Calculated properties

formula & space group & system & theory & remark & result & observed \\
\hline
cubic perovskite LaAlO$_{3}$ & - & - & vdW-DF & - & effective mass of electrons 0.74 m_0 & - \\
Co$_{6}$NbW & P4/mmm, no. 123 & - & PET-OMat-S (machine-learned potential) & - & C44 159.5 GPa; Poisson's ratio (Voigt–Reuss–Hill average) 0.268; polycrystalline longitudinal sound velocity 5.919 km s⁻¹; shear sound speed (polycrystalline) 3.331 km s⁻¹; θ$_{D}$ from the mean sound velocity 484.1 K & - \\
Ba2MgCl4I2 & I4/mmm & - & GGA-PBEsol & - & V/N 36.2 Å³ per atom & - \\
In$_{4}$PAsSb$_{2}$ & Ama2, no. 40 & - & SevenNet-0 (machine-learned potential) & - & Hill shear modulus 12.58 GPa; modulus of elasticity (Hill average) 34.15 GPa; max. Γ phonon freq. (computed cell) 280.4 1/cm; energy difference ΔE with respect to the I$\bar{4}$ ordered configuration 3.990 meV/atom & - \\
Hg$_{4}$S$_{2}$SeTe & P3m1, no. 156 & 20% unlike-species pairs, P3m1 ordering & GGA-PBE & - & V/N 30.6 Å³ per atom & - \\
MoEu$_{2}$B$_{2}$ & Pnma, no. 62 & - & PBE+U & - & formation energy per atom 0.49 eV atom⁻¹ & - \\
Ga2ZrWO8 & Amm2 & - & GGA-PBE & - & formation energy per atom -2.13 eV atom⁻¹ & - \\
InGa$_{2}$BP$_{4}$ & Pm, no. 6 & - & GGA-PBEsol & - & theoretical lowest direct bandgap 0.366 eV & - \\
PbGaLu & Imma, no. 74 & - & MACE-MPA-0 (machine-learned potential) & without LO-TO splitting & top zone-centre optical mode 202 1/cm & - \\
Cu$_{3}$N & Pm$\bar{3}$m, no. 221 & - & PBEsol+U & - & V/N 13.7 Å³ per atom & volume = 13.87 Å³/atom (diffraction) \\
SiBr$_{3}$ & C2/m, no. 12 & +1.12% shear deformation between [100] and [010] & r2SCAN+D3(BJ) & - & lowest optical-branch frequency at the BZ center (negative for an imaginary mode) 21.38 1/cm & - \\
ZnMgO$_{2}$ & P3m1, no. 156 & - & r2SCAN+D4 & - & effective mass of electrons 0.32 m_0 & - \\
HfZrSe$_{4}$ & P4/mmm, no. 123 & - & GGA-PBE & - & formation energy per atom -1.02 eV atom⁻¹ & - \\
RbMoIn2F6 & Fm-3m & - & MACE-MPA-0 (machine-learned potential) & without LO-TO splitting & top zone-centre optical mode 505 1/cm & - \\
SbCrNbO$_{6}$ & P321, no. 150 & - & PBE+U & - & net magnetic moment μ 0.44 μ_B/atom & - \\
HgPbCs$_{2}$Br$_{6}$ & P4/mmm, no. 123 & - & GGA-PBE & - & formation energy per atom -1.23 eV atom⁻¹ & - \\
MnCoFe$_{2}$ & P4/mmm, no. 123 & - & MACE-MPA-0 (machine-learned potential) & - & V/N 11.3 Å³ per atom & - \\
Sc$_{2}$YN$_{3}$ & I4/mmm, no. 139 & - & BLYP & - & incompressibility 168 GPa & - \\
HfTi3O8 & P2 & +2% biaxial strain in the (001) plane & r²SCAN & - & V/N 11.0 Å³ per atom & - \\
beta-Si$_{3}$N$_{4}$ & - & starting from the P63/m structure & GGA-PBEsol & - & ε(0) 8.3 & static permittivity = 7.9 (ceramic, hot-pressed, at 10 GHz) \\
corundum-type Ti2O3 & R-3c & - & LDA+U & - & theoretical E$_{gap}$ 0.00 eV & band gap = 0.2 eV (corundum, approximate, semiconducting phase below 390 K) \\
YLaAl2O6 & P21/c & - & LAK & - & m$_{h}$* (harmonic average over directions) 1.612 m_0 & - \\
MgSiO$_{3}$ & C2/m, no. 12 & ε$_{biax}$ = -1.5% in the (100) plane & MACE-MPA-0 (machine-learned potential) & - & V/N 10.3 Å³ per atom & unstrained MgSiO3 (Pbca): volume = 10.43 Å³/atom (diffraction) \\
SnCdO$_{3}$ & C2/m, no. 12 & ε$_{biax}$ = -3% in the (001) plane & HSE06@PBE & - & theoretical lowest direct bandgap 2.090 eV & unstrained SnCdO3 (Pnma): band gap = 3.0 eV (powder) \\
B2 ScAl & Pm-3m & on the lattice of ScPt & GGA-PBE & - & Poisson's ratio (Voigt–Reuss–Hill average) 0.281 & - \\
InCuNi$_{2}$ & Amm2, no. 38 & - & LAK & - & density of electronic states g(E) within roughly 0.2 eV on either side of the Fermi level 0.437 states/eV per atom & - \\
ZnHgS$_{2}$ & P3m1, no. 156 & - & SevenNet-0 (machine-learned potential) & - & V/N 23.5 Å³ per atom & - \\
pyrite-type ZnSe$_{2}$ & - & -3% [110] uniaxial strain, lateral dimensions fixed & PBE+D4 & - & theoretical E$_{gap}$ 0.61 eV & - \\
HfSiC$_{2}$ & Pmm2, no. 25 & - & GGA-PBE & doubtful & ⟨v$_{F}$⟩ 5.881 10⁵ m/s & - \\
InAg & Pm$\bar{3}$m, no. 221 & - & optB88-vdW & - & V/N 21.9 Å³ per atom & - \\
ScAlYLaO$_{6}$ & R3, no. 146 & - & GGA-PBE & - & θ$_{D}$ from the mean sound velocity 498.2 K & - \\
SnS2 & - & sheet & LAK & - & average two-dimensional elastic modulus E$_{2D}$ 66.51 N/m & - \\